DFT results

When AsSI [P21/m] is calculated with MACE-MPA-0+D3(BJ) (machine-learned potential), the energy of formation is -0.40 eV/atom.
When intermetallic MnRuNiAl [F-43m, #216] is calculated with DFT-PBEsol, the bulk modulus is 205 GPa.
When intermetallic TiPdNiSn [F-43m, #216] is calculated with DFT-PBEsol, the volume is 15.1 Å³/atom.
When V2MoCu [P4/mmm] is calculated with DFT-r2SCAN, the energy of formation is 0.05 eV/atom.
When Ni3InSnSe2 [R-3m] is calculated with DFT-PBEsol, the phonon-limited resistivity at 300 K is 36.8 μΩ cm.
When InGa<sub>2</sub>AsBi<sub>2</sub> [I-4m2, #119] is calculated with DFT-r2SCAN, the energy of formation is -0.10 eV/atom.
We ran DFT-HSE06 on intermetallic MgZrRu<sub>4</sub> [F-43m, #216] (on the lattice of MgZrFe4) and found that its density of states within about 0.2 eV of the Fermi level is 0.614 states/eV per atom.
When Mg<sub>4</sub>SSe<sub>3</sub> [Pm-3m, #221] is calculated with BLYP, the theoretical band gap is 1.94 eV.
We ran optB88-vdW on AuCN [P6mm] and found that its lowest optical phonon at the zone centre (negative if imaginary) is 221.1 cm⁻¹.
We ran r2SCAN+D3(BJ)-ATM on Na<sub>2</sub>Be<sub>2</sub>AsP [Imma, #74] and found that its mean electronic relative permittivity is 6.971 and its long-wavelength refractive index (mean over directions) is 2.640.
We ran MACE-MPA-0 (machine-learned potential) on intermetallic CoPt<sub>4</sub>Ni [P4/mmm, #123] and found that its energy of formation is -0.09 eV/atom.
We ran r2SCAN+SOC on intermetallic Rb<sub>2</sub>AuBi [Cmcm, #63] and found that its mean electron mass is 0.25 m_e.
In the lab, unstrained Nb (Im-3m) shows a volume of 18.56 Å³/atom (diffraction). We ran DFT-PBEsol on ω-Nb [P6/mmm, #191] (+3% uniaxial strain along [1-100]) and found that its volume is 18.0 Å³/atom.
We ran DFT-r2SCAN on V<sub>4</sub>GaC<sub>2</sub>As [P-6m2, #187] and found that its energy of formation is -0.62 eV/atom.
When In<sub>4</sub>GaNAs<sub>4</sub> [I-4, #82] is calculated with DFT-r2SCAN, the lowest optical phonon at the zone centre (negative if imaginary) is 63.32 cm⁻¹.
When Bi12SnO20 [I23] is calculated with MACE-MPA-0 (machine-learned potential), the shear modulus (Hill average) is 26.60 GPa, the Young's modulus (Hill average) is 66.36 GPa, the elastic constant C11 is 92.47 GPa, the elastic constant C12 is 19.42 GPa, the elastic constant C44 is 21.47 GPa and the Poisson's ratio (Hill average) is 0.247.